[HSE06@PBE] (110) SiSn surface in F-43m, d_slab = 6.4 Å, hydrogen termination: ionization potential (IP) = 5.0 eV
[LDA] (111) cubic barium chloride surface in Fm-3m, 17.1 Å thick film: ionization potential (IP) = 7.3 eV
[PBE] (100) SnGeO4 surface in Pmn21, 9.3 Å thick film: ionization potential (IP) = 6.7 eV
[HSE06@PBE] Ga5InSe6 in Cm, sheet, layer count 1 (remark: doubtful): ionization potential (IP) = 6.2 eV
[PBE+D3(BJ)] rhombohedral antimony selenide, sheet, number of layers: 2: ionization potential (IP) = 5.2 eV [expt.: Sb2Se3 (orthorhombic, Pbnm setting, Pnma): ionisation energy = 5.13 eV ((100) face, XPS valence band edge and secondary electron cut-off)]
[rVV10] rutile MgF2 in P42/mnm, (001) surface, 7.6 Å film: ionization potential (IP) = 7.9 eV
[LDA] 2H-molybdenum ditelluride, sheet, number of layers: 2: ionization potential (IP) = 5.1 eV [expt.: MoTe2 (P63/mmc): ionisation energy = 4.9 eV ((0001) face, photoemission)]
[HSE06@PBE] 3C-SiC in F-43m, (110) surface, 15.5 Å film, hydrogen-capped: ionization potential (IP) = 5.7 eV
[PBE] (11-20) SnSiC2 surface in P63mc, 6.7 Å thick film: ionization potential (IP) = 5.0 eV
[PBE+D3(BJ)] (001) rock-salt barium sulfide surface, 12.9 Å thick film: ionization potential (IP) = 4.2 eV [expt.: BaS (cubic, Fm-3m): ionisation energy = 4.9 eV (298 K, photoelectric threshold)]
[HSE06@PBE] (11-20) HfSiC2 surface in R3m, 6.6 Å thick film: ionization potential (IP) = 4.2 eV
[HSE06@PBE] MoSeTe in P3m1, sheet, 2 layers: ionization potential (IP) = 4.4 eV
[RPBE] (100) MgKAs surface in P4/nmm, 4.6 Å thick film: ionization potential (IP) = 2.3 eV
[PBEsol] InGaAl2P4 in R3m, (11-20) surface, 9.8 Å film: ionization potential (IP) = 5.5 eV
[PBEsol] (100) YCeAg2Se4 surface in C2/m, 18.5 Å thick film: ionization potential (IP) = 3.8 eV
[LDA] (110) Pb2SSe surface in P4mm, 9.2 Å thick film: ionization potential (IP) = 4.9 eV
[LDA] GeSi2N4 in P21/m, (010) surface, 4.5 Å film: ionization potential (IP) = 6.0 eV
[PBE] (11-20) Al2CaGe2 surface in P-3m1, 4.2 Å thick film: ionization potential (IP) = 4.4 eV
[rSCAN] (100) SnSi2C3 surface in Imm2, 9.7 Å thick film: ionization potential (IP) = 5.3 eV
[HSE06@PBE] CdI2-type hafnium disulfide, sheet, number of layers: 3: ionization potential (IP) = 6.9 eV
[rVV10] Sn4Se5S3 in Cm, sheet, layer count 1 (remark: doubtful): ionization potential (IP) = 6.2 eV
[HSE06@PBE] (110) zinc-blende ZnS surface, 11.6 Å thick film: ionization potential (IP) = 6.9 eV [expt.: ionisation energy = 7.5 eV ((110) face, photoemission)]
[PBE+D3(BJ)] Ga3Se2S in Cm, sheet, 2 layers (remark: doubtful): ionization potential (IP) = 5.8 eV
[rev-vdW-DF2] PtSn2SSe5 in Cm, sheet, layer count 1 (remark: doubtful): ionization potential (IP) = 5.9 eV